* La$_5$Rh$_2$Ge (Fmmm), Sn substitutional on Ge (SnGe), 1 in 4: HSE06 hybrid DFT (remark: doubtful: it includes the strain energy of another functional's geometry) substitution energy -0.1 eV
* La$_5$Ag$_4$Al (P4/mmm): GGA-PBEsol (remark: without LO-TO splitting) highest zone-center phonon 209 cm-1
* (100)-oriented BaSr$_2$O$_3$ surface (Immm), 9.2 Å film: DFT-LDA electron affinity 1.7 eV
* SnClBr (Pnma): HSE06 hybrid DFT calculated widest gap near the Fermi level 3.399 eV, calculated gap between filled and empty levels 3.399 eV
* HfTaSnSe$_6$ (P3m1), Nb substitutional on Ta (NbTa), 1 in 4: DFT-LDA (remark: doubtful: it includes the strain energy of another functional's geometry) substitution energy -0.3 eV
* Y2Rh3Si (P63/mmc), (10-10) surface, 14.2 Å film: r2SCAN+SOC work function 3.2 eV
* NbVI$_6$ (P$\bar{3}$1m), neutral native vanadium interstitial, 24-atom cell: r2SCAN+rVV10 net spin moment of the cell 13 μB, largest spin moment on one atom 2.827 μB
* ordered In$_{0.75}$Ga$_{0.25}$Bi (P$\bar{4}$3m), Zn substitutional on Ga (ZnGa), 1 in 4: AM05 (remark: doubtful: it includes the strain energy of another functional's geometry) substitution energy 0.1 eV
* Hf4NbC2N3 (I4mm), (110) surface, 6.8 Å film: GGA-PBEsol work function 2.7 eV
* U$_3$As$_4$ (I$\bar{4}$3d), Nb substitutional on U (NbU), 1 in 12: HSE06 hybrid DFT (remark: doubtful: the cells may be in different spin or electronic states, so their differences needn't come from the stated change) density of states within about 0.4 eV of the Fermi level 0.217 states/eV per atom, spin polarisation near the Fermi level 79.23 %, largest spin moment on one atom 1.988 μB
* In$_2$Al$_4$As$_5$Sb (P3m1), Sn substitutional on Al (SnAl) (site 2 of 4), 1 in 16: r2SCAN meta-GGA (remark: doubtful: the moment doesn't fit the electron count, so bands are partly filled on this k-mesh) net spin moment of the cell 0.556 μB, largest spin moment on one atom 0.093 μB
* HfSn$_2$S$_2$Se$_4$, atomically thin sheet: r2SCAN+rVV10 electron affinity 5.5 eV
* HfNb$_2$MoC$_4$ (C2/m): r2SCAN meta-GGA volume 11 Å³/atom
* LuCuCoAs$_2$ (F222): PBEsol+DMFT calculated band gap 0.0 eV
* Ti$_6$InBi (Amm2): r2SCAN meta-GGA density of states within about 0.4 eV of the Fermi level 1.191 states/eV per atom
* Ta2MoVS8 (Pmm2), neutral S vacancy (next to 1 Mo and 2 Ta), 24-atom cell, from the pure elements: rVV10 formation energy 3.1 eV
* Nb$_6$PtGe (Pm$\bar{3}$), neutral Pt vacancy (VPt), 32-atom cell, from the pure elements: r2SCAN meta-GGA formation energy 4.6 eV
* Pb4Cd3TeS2Se4 (Cm): GGA-PBEsol hole mass (harmonic mean over directions) 0.270 m_e
* Zr$_2$S$_3$ (C2/m), neutral S vacancy (VS) (site 2 of 2), 30-atom cell: GFN1-xTB (tight binding) density of states within about 0.4 eV of the Fermi level 2.367 states/eV per atom
* Rb$_3$CoH$_6$ (Fm$\bar{3}$m): r2SCAN meta-GGA volume 15 Å³/atom
* TiMoSiC$_3$ (P3m1), neutral Mo vacancy (VMo) (site 2 of 2), 48-atom cell: r2SCAN+SOC density of states within about 0.4 eV of the Fermi level 0.260 states/eV per atom
* Mn$_2$Rh$_2$CoIrSi$_2$ (P$\bar{4}$m2): r2SCAN+rVV10 calculated band gap 0.0 eV
* Fe2PtPdNi2 (P4/mmm): EAM (force field) (remark: doubtful: it relaxed to a cell whose proportions differ from the given one's by over 8%; without LO-TO splitting) highest zone-center phonon 280 cm-1
* FeVP2O8F2 (P-1), neutral F vacancy, 28-atom cell, from the pure elements: GGA-PBEsol formation energy 3.4 eV
* h-tungsten trioxide (P6/mmm): r2SCAN meta-GGA lattice constant a 7.381 Å, lattice constant c 3.797 Å [expt.: a = 7.298, c = 3.899 Å (diffraction)]
* Ir4SnP11 (Pmm2), close pair: PET-OMAD-S (machine-learned potential) interaction energy of the pair (negative for attraction) 0.196 eV
* (101)-oriented bct tin surface (I4/mmm), 10.3 Å film: DFT-LDA calculated band gap 0.0 eV [expt.: bulk Sn (α, Fd-3m): band gap = 0.0 eV (0 K)]
* Sc3Ru2Ni (P4/mmm): GGA-PBEsol elastic constant C44 49.93 GPa, Poisson's ratio (Hill average) 0.309, longitudinal speed of sound in a polycrystal 5.669 km/s, transverse speed of sound in a polycrystal 2.979 km/s, elastic Debye temperature 396.4 K
* Sc$_3$MnNi$_6$Cu$_6$ (R3): PET-OMat-S (machine-learned potential) formation energy -0.2 eV/atom
* (001)-oriented ScSbO$_4$ surface (P2$_1$/c), 5.3 Å film: DFT-LDA calculated smallest direct gap 2.117 eV
* KHg2AlS4 (I222): GGA-PBEsol (remark: without LO-TO splitting) highest zone-center phonon 429 cm-1
* (100)-oriented CaScTiPt$_2$ surface (I$\bar{4}$m2), 6.6 Å film: DFT-LDA (remark: doubtful: it includes the strain energy of another functional's geometry) surface energy 1.5 J/m2